{"compound": "Na2Ag2Al", "space_group": "Immm", "method": "HSE12s", "volume [A^3/atom]": 24.0}
{"compound": "Y3Ag2Al", "space_group": "P-3m1", "method": "PBEsol", "volume [A^3/atom]": 23.1}
{"compound": "SrPdGe3", "space_group": "Fmm2", "method": "SCAN+rVV10", "volume [A^3/atom]": 20.1}
{"compound": "CuSiP2", "space_group": "P-4m2", "method": "PBEsol", "volume [A^3/atom]": 17.3}
{"compound": "stannite silver zinc tin sulfide", "system": "(110)-plane biaxial strain: -0.5%", "method": "HSE06", "volume [A^3/atom]": 23.1}
{"compound": "CaAg2Sn", "space_group": "Fm-3m", "method": "PBEsol", "volume [A^3/atom]": 20.8}
{"compound": "dinickel germanide (Ni2Ge)", "space_group": "P-62m", "method": "PET-OMat-S (machine-learned potential)", "volume [A^3/atom]": 12.0}
{"compound": "Au2SiSe3", "space_group": "Cc", "method": "r²SCAN+SOC", "volume [A^3/atom]": 25.0}
{"compound": "hafnium indium carbide MAX phase", "method": "r²SCAN", "volume [A^3/atom]": 17.6}
{"compound": "Ba4Mn4Sn3Ge", "space_group": "I4mm", "method": "r²SCAN", "remark": "not the ground state", "volume [A^3/atom]": 30.7}
{"compound": "Ca2Pd2Cd", "space_group": "Immm", "method": "HSE06", "volume [A^3/atom]": 23.1}
{"compound": "CoNi2Ga3", "space_group": "P4/mmm", "system": "at 8 GPa", "method": "SevenNet-0 (machine-learned potential)", "volume [A^3/atom]": 11.7}
{"compound": "CaZrSi2O7", "space_group": "C2", "experiment": "volume 12.38 Å³/atom (diffraction)", "method": "rigid-ion Morse (force field)", "volume [A^3/atom]": 12.6}
{"compound": "Mg6CuGa", "space_group": "I4/mmm", "method": "SevenNet-0 (machine-learned potential)", "volume [A^3/atom]": 20.0}
{"compound": "LuTeH", "space_group": "P-6m2", "method": "r²SCAN+D4", "volume [A^3/atom]": 18.1}
{"compound": "In3GaAl2P6", "space_group": "P3m1", "method": "PBEsol", "volume [A^3/atom]": 22.8}